DFT (PBEsol) predicts that Zr2Nb2CN3 (R3m) has an average volume per atom of 11.3 A^3/atom.
DFT (PBEsol) predicts that WAlO₄ (P3̄m1, trigonal) has an average volume per atom of 15.1 A^3/atom. Experiment gives WAlO4 (C2/m) a volume of 9.78 Å³/atom (diffraction).
vdW-DF2 gives AuAlS₂ (Ibam, orthorhombic) an average volume per atom of 24.3 A^3/atom.
DFT (PBEsol) predicts that YRu₂Ge₂ (I4/mmm, tetragonal) has an average volume per atom of 17.3 A^3/atom. Experiment gives YRu2Ge2 (I4/mmm) a volume of 17.56 Å³/atom (diffraction).
PET-OMAD-S (machine-learned potential) gives VWB2 (Amm2) an average volume per atom of 9.6 A^3/atom.
PET-OMAD-S (machine-learned potential) predicts that ordered CdSe₀.₂₅Te₀.₂₅S₀.₅ (Amm2, orthorhombic) has an average volume per atom of 27.8 A^3/atom.
DFT (r2SCAN) gives CoPt₂Cu (I4/mmm, tetragonal) an average volume per atom of 13.5 A^3/atom.
MACE-MPA-0 (machine-learned potential) gives MgZrCo (Cmcm, orthorhombic) (remark: doubtful: it relaxed to a cell whose proportions differ from the given one's by over 8%) an average volume per atom of 18.8 A^3/atom.
DFT (PBEsol) gives Pt₃GeBi₅ (P31m, trigonal) an average volume per atom of 24.3 A^3/atom.
DFT (PBEsol) predicts that InGaBP3 (Cm) has an average volume per atom of 18.3 A^3/atom.
DFT (PBEsol) predicts that Y5RhAu4 (P4/mmm) has an average volume per atom of 21.8 A^3/atom.
hybrid DFT (HSE06) gives CoPt₂Ni₉ (P3̄m1, trigonal) an average volume per atom of 12.3 A^3/atom.
r2SCAN+rVV10 predicts that D1a WNi₄ has an average volume per atom of 11.3 A^3/atom. In experiments on it, the volume is 11.67 Å³/atom (diffraction).
DFT (PBEsol) predicts that ordered BeMg₂Te₁.₅SeS₀.₅ (Cm, monoclinic) has an average volume per atom of 25.3 A^3/atom.
PET-OMAD-S (machine-learned potential) predicts that LuWO₄ (C2/c, monoclinic) has an average volume per atom of 11.9 A^3/atom.
DFT (PBEsol) predicts that sodium lutetium sulfide (R3̄m, rhombohedral) has an average volume per atom of 21.1 A^3/atom. Experimentally, it has a volume of 21.49 Å³/atom (293 K, diffraction).
DFT (PBEsol) gives Rb₂K₄SbBi (Amm2, orthorhombic) an average volume per atom of 45.4 A^3/atom.
DFT (PBEsol) predicts that ordered Rb₀.₆Li₀.₄I (Immm, orthorhombic) has an average volume per atom of 36.9 A^3/atom.
DFT (PBEsol) predicts that PbTi₂O₅ (Pmmn, orthorhombic) has an average volume per atom of 13.7 A^3/atom.
hybrid DFT (HSE06) predicts that Ti₂Ni₂GaBi (I4̄2d, tetragonal) has an average volume per atom of 16.5 A^3/atom.
hybrid DFT (HSE06) predicts that dittmarite-type KH₂NiPO₅ has an average volume per atom of 10.9 A^3/atom.
EAM (force field) gives Ta₅Mo₂ (R3̄m, rhombohedral) an average volume per atom of 17.3 A^3/atom.
DFT (PBEsol) predicts that Sc₂Co₃Sn₂ (Cm, monoclinic) has an average volume per atom of 16.0 A^3/atom.
r2SCAN+D3(BJ) predicts that ordered WS₁.₅Se₀.₅ (Pc, monoclinic) has an average volume per atom of 18.6 A^3/atom.